Simulation summary

## Hf₂N₅Ti₂Zr (space group R-3m, rhombohedral)
a learned potential, on a structure that the potential relaxed and DFT didn't results
V_MLIP (MLIP-relaxed geometry, not DFT-relaxed): 10.80 Å^3/atom
energy of formation ΔE_f from a machine-learned interatomic potential at the geometry optimized with that potential rather than DFT: -1.825 eV/atom
machine-learned force field energy above the hull of competing phases (MLFF-optimised geometry, not optimised by DFT): 49 meV atom⁻¹

## Ge₂MgS₂ (space group P-3m1, trigonal)
HSE06 results
calculated smallest valence-to-conduction band separation at the same k-point: 1.33 eV
calculated SOC-corrected band gap: 1.17 eV

## MgN₄Re₂(10-12) surface (space group P6₃/mmc, hexagonal)
r2SCAN results
surface energy σ: 1.79 J m-2

## Fe2Rh3Zn (space group P-3m1), (10-13) surface
r2SCAN results
WF: 4.58 eV

## CGa₃Ta₂Zr₃ (space group Cmcm, orthorhombic)
r2SCAN results
bulk modulus B_0: 146 GPa

## Li₁₁N₃₆Ti₂₄ (space group P2/m, monoclinic)
r2SCAN results
G: 100 GPa
tensile modulus: 248 GPa

## Ge2SeS (space group R3m)
HSE06 results
calculated bandgap: 0.66 eV
measured: Ge2SeS (alloy, Pnma): band gap = 1.28 eV (optical absorption)

## NbO₇ScY₂ (space group Imma, orthorhombic)
r2SCAN results
theoretical density: 5.13 g/cm3
cohesive energy: 7.11 eV/atom

## N₇Ta₆W (space group P-6, hexagonal)
r2SCAN results
mean atomic volume: 10.7 Å^3/atom

## Ho₃O₁₄Pb₄Sc (space group R-3m, rhombohedral)
r2SCAN results
enthalpy of formation: -2.26 eV/atom

## Ag14In6Ga7IrO28 (space group P-3)
HSEsol results
enthalpy of formation: -1.15 eV/atom

## F₄O₄Sn₃ (space group Pbcn, orthorhombic)
DD-RSH-CAM with spin-orbit coupling results
calculated bandgap: 5.94 eV

## Co(IO3)2 (space group P3)
r2SCAN+U results
remark: the magnetic order is undecided
largest local moment: 2.62 μB
saturation magnetic polarisation J_s: 0.00 T
magnetic energy difference ΔE = E_other − E_FM (lowest-energy other order): 0.0 meV per magnetic atom

## Al₂LiNi(331) surface (space group Fm-3m, cubic), treated as non-magnetic
r2SCAN results
WF: 3.62 eV

## Be₃CoTi₄(01-18) surface (space group R-3m, rhombohedral)
r2SCAN results
surface energy σ: 2.23 J m-2

## B₂C₂Th (space group P4/mbm, tetragonal), rich: C
r2SCAN results
surface energy γ for the most stable termination of the lowest-energy facet in the C-rich limit: 1.17 J m-2
work function ϕ (energetically favoured facet and termination, most carbon-rich conditions): 4.82 eV